Calculated properties

Formula, Symmetry, Case, Method, Result, observed
tetragonal thorium rhodium germanide (ThRhGe3), "I4mm, No. 107", -, anisotropic Eliashberg theory in PBEsol, anisotropic Eliashberg Tc 0.0 K, -
Al2I3Br3, P31m, "temperature: 300, doping: 19", r²SCAN, "m*_cond (10¹⁹ electrons/cm³, 300 K) 0.73 m₀; electron Fermi-surface complexity factor (carrier density 10¹⁹ cm⁻³, T = 300 K) 1.0; best-axis power factor S²σ at optimal electron doping at 300 K for a relaxation time of 10 fs 5.0 μW/(cm K²); conductivity effective mass m*c for 10¹⁹ cm⁻³ p-type doping at 300 K 0.61 m₀; Fermi surface complexity factor at a hole concentration of 10¹⁹ cm⁻³ and 300 K 2.9; peak thermoelectric power factor (PF) for holes along the most favourable axis at 300 K with a constant relaxation time of 10 fs 11.9 μW/(cm K²)", -
IrPt2B3, P63/mmc, -, r²SCAN, magnetization M 0.00 μB/atom, -
cubic PbPo, "Fm-3m, No. 225", temperature: 300, "self-consistent phonons (a learned potential corrected by r2SCAN+rVV10, on DFT's structure as the potential relaxed it when warm)", "lowest static phonon frequency in the supercell at 300 K (SCPH, r2SCAN-corrected potential) 12 1/cm; lowest cell-doubling ω_static (SCPH, 300 K, r2SCAN-corrected MLP) 17 1/cm; static frequency of the lowest optical mode at the zone's centre at 300 K by SCPH as relaxed by a learned potential corrected to r2SCAN+rVV10 (negative if imaginary) 31 cm⁻¹; lowest optical phonon frequency at q = 0 in the static limit, if the mode is polar, at 300 K from SCPH with a machine-learned potential corrected to r2SCAN 31 1/cm; anharmonicity measure σ at 300 K from SCPH with an r2SCAN-corrected potential 0.35; mean atomic volume at 300 K by SCPH with an r²SCAN-corrected machine-learned force field 36.86 Å^3/atom", volume 35.77 Å³/atom (diffraction)
tetragonal lithium platinum hydride (LiPtH2), "P4/mmm, No. 123", -, r²SCAN, "r2SCAN plasma frequency 7.99 eV; r2SCAN resistivity of a square wire of width 8 nm at 300 K 7.1 μΩ·cm; electrical resistivity due to phonon scattering at 77 K, calculated with Ziman's formula and the r2SCAN functional 0.25 μΩ·cm; temperature coefficient of resistivity (TCR) due to electron-phonon scattering at 300 K, calculated with r2SCAN 0.56 % per K; electron transport lifetime τtr at 300 K (Drude model, r2SCAN) 19.2 fs; resistivity anisotropy ρ_max/ρ_min (r2SCAN) 2.66", -
orthorhombic lanthanum rhenium silicide (LaReSi2), "Cmcm, No. 63", -, PBEsol, magnetization M 0.00 μB/atom, -
Ba2Pt2I, P63/mmc, -, r2SCAN+rVV10, ΔHf -1.25 eV atom⁻¹, -
tetragonal intermetallic SrMgBi2, "I4/mmm, No. 139", -, r²SCAN, ΔHf -0.72 eV atom⁻¹, -
Ra2TiSnO6, Fm-3m, -, r2SCAN with independent particles and G0W0's gap, electronic contribution to the relative permittivity at the independent-particle level 4.49; Abbe coefficient 28.9; spread of the absorption onset energy E_onset between polarisations 0.00 eV; linear absorption coefficient at a wavelength of 230 nm 24.98 per μm, -
orthorhombic magnesium niobium nickel phosphide (MgNb2Ni3P3), "Pnma, No. 62", -, "a learned potential, at 300 K with vibrations, on a structure that the potential relaxed and DFT didn't", "finite-temperature volume V at 300 K (MLIP, vibrations included) 13.02 Å^3/atom", -
trigonal copper iodide (CuI), "P3m1, No. 156", -, a switching path (energies and Berry phases in r2SCAN+rVV10), intrinsic ferroelectric switching field Esw 284.7 MV/cm, -
monoclinic NiP2, -, -, PBEsol, magnetization M 0.00 μB/atom, -